According to MACE-MPA-0+D3(BJ) (machine-learned potential), As3PSe2Te4 (Cm, #8) has a mean atomic volume of 26 Å3/atom.

At the PBEsol level, Ga2AlN2P (Imm2) shows an extinction coefficient κ (λ = 193 nm) of 2.209.

According to HSE06+D3(BJ), Pt2SSe5Sn (P3m1, #156) (biaxially strained by +2% in the (0001) plane) has a computed electronic band gap of 0.0 eV.

At the PET-MAD-S 1.6 (machine-learned potential) level, AlCdLiTe3 (Cm, #8) shows a Voigt–Reuss–Hill shear modulus of 13.94 GPa, an E_Hill of 36.32 GPa, a polycrystalline Poisson's ratio ν (Hill average) of 0.302, a longitudinal sound speed in the polycrystalline material of 3.253 km s⁻¹, a transverse acoustic velocity v_T in polycrystalline form of 1.732 km s⁻¹ and an elastic Debye temperature θ_D of 182.4 K.

At the HSE06 level, a sheet of ZrSe2 shows an ionisation energy of 6.2 eV.

At the r²SCAN level, ordered CdS0.375Se0.5Te0.125 (P4/mmm, #123) shows a mean atomic volume of 23 Å3/atom.

At the r²SCAN level, Ag2Al3 (P-3m1, #164) shows a computed electronic band gap of 0.0 eV.

At the r²SCAN level, lead tetragermanate (C2, #5) (under uniaxial strain of +3.6% in the [100] direction) shows a unit cell dimension a of 7.632 Å, a cell parameter along the b axis of 11.39 Å, a lattice parameter c of 4.655 Å, a density of 5.860 g/cm³, a mean nearest-neighbor separation of 1.811 Å and a shortest Ge–neighbor distance in the first coordination shell of 1.738 Å. Experimentally, PbGe4O9 (C2) has a = 7.328, b = 11.447 Å (diffraction structure determination, on the paper's own axes). Experimentally, unstrained PbGe4O9 (otjisumeite) has a density of 5.77 g/cm³ (single crystal, calculated from X-ray cell).